Compound; Symmetry; Functional; V/N [Å³ per atom]; measured
A-site-ordered perovskite EuCu3Fe4O12; -; r2SCAN+U; 10; volume 10.02 Å³/atom (100 K, diffraction)
Pd7Cu2Zn2; C2/m; DFT (r2SCAN); 14; -
Rb2CuAs; Cmcm; r2SCAN+rVV10; 30; -
BaCoGe; Cmme; r2SCAN+rVV10; 28; -
Co2Ni5Rh4; C2/m; DFT (r2SCAN); 12; -
Ni3PdO6; R3; r2SCAN+U; 10; -
C9H14O5; P21; r2SCAN+rVV10; 8; -
C10H8Cl2Cu2N2; P-1; r2SCAN+rVV10; 11; volume 11.92 Å³/atom (293 K, diffraction)
K2SrPuBr6; P2_1/c; r2SCAN+U; 37; -
Ni2GaGe2; Pmmn; DFT (r2SCAN); 14; -
Sr2ZnAs2; Ibam; r2SCAN+rVV10; 27; -
MgHgI3; C2/m; r2SCAN+rVV10; 38; -
Y2AlSi2; P4/mbm; DFT (r2SCAN); 20; Y2AlSi2 (Immm): volume 20.17 Å³/atom (diffraction)
AgAu7In2Bi2; C2/m; DFT (r2SCAN); 22; -
Sm2As4O9; P-1; DFT (r2SCAN); 15; -
ordered KI0.25Cl0.75; Cmmm; r2SCAN+rVV10; 33; -